First-principles data

SnGeS4 in I-4, +2.4% uniaxial strain along [100] / PBE0@PBE / calculated min. direct gap: 3.800 eV
ordered Mg0.5Zn0.5O in Cm, monoclinic / HSE06@PBE / calculated min. direct gap: 3.643 eV; vs expt.: Mg0.5Zn0.5O (alloy, P63mc): band gap = 4.5 eV (film)
AuCu3OS in R3m / LDA / calculated min. direct gap: 1.134 eV
ordered BaZr0.5Ti0.5O3 in P4/mmm, tetragonal / PBEsol / calculated min. direct gap: 2.357 eV